First-principles data

crystal & symmetry & case & method & remark & result & expt. \\
\hline
Sc$_2$Se$_4$Zn spinel & - & - & GGA-PBEsol & - & density 4.830 g/cm^3; mean distance to the closest neighbouring atom 2.510 Å; lattice parameter a 10.90 Å; average distance from Zn to its 4 nearest neighbors 2.443 Å & a = 10.942 Å (powder XRD) \\
BaZnO2 & P3121 & - & GGA-PBEsol & - & volume 16.8 Å³/atom & volume 16.84 Å³/atom (diffraction) \\
B$_2$Ga$_3$InP$_6$ & P3m1 & neutral phosphorus vacancy defect (site 1 of 6), 36-atom cell & DFT-LDA & - & net spin magnetic moment per cell 0.999 μ_B; largest local magnetic moment (spin contribution) 0.202 μ_B & - \\
(11$\bar{2}$0)-oriented ClCu$_2$N$_2$Sc surface & P$\bar{6}$m2 & 6.3 Å film & GGA-PBEsol & - & density of states within about 0.2 eV of the Fermi energy 0.745 states/eV per atom & - \\
CaSSe & Cc & neutral selenium vacancy defect, 24-atom cell & r²SCAN & - & computed largest energy gap near the Fermi level 1.288 eV; computed HOMO-LUMO gap 1.288 eV & - \\
(11$\bar{2}$0)-oriented AsGaInN surface & P3m1 & 5.6 Å film & revPBE+D3(BJ) & - & electron affinity χ 4.42 eV & - \\
(100)-oriented GePtSiTi surface & Pmn2$_1$ & 7.3 Å film & r²SCAN & - & vacuum work function 4.47 eV & - \\
S$_4$SnTi & C2/m & - & r²SCAN & - & density of states within about 0.4 eV of the Fermi energy 0.138 states/eV per atom & - \\
(100)-oriented tetragonal tungsten trioxide surface & P4/ncc & 10.5 Å film & vdW-DF-cx & - & electron affinity χ 6.88 eV & WO3 (P21/c): electron affinity 6.4 eV \\
Ge$_2$N$_8$Si$_3$Sn & C2 & neutral silicon vacancy defect (site 2 of 2), 28-atom cell & r2SCAN+D3(BJ) & - & net spin magnetic moment per cell 4 μ_B; largest local magnetic moment (spin contribution) 0.583 μ_B & - \\
Y2Si3N4O3 & P-421m & - & GGA-PBEsol & doubtful: it includes the strain energy of another functional's geometry & ΔE$_f$ -2.16 eV atom⁻¹ & - \\
BST50 (BaSrTi$_2$O$_6$) & Imm2 & - & GGA-PBE & - & volume 12.9 Å³/atom & - \\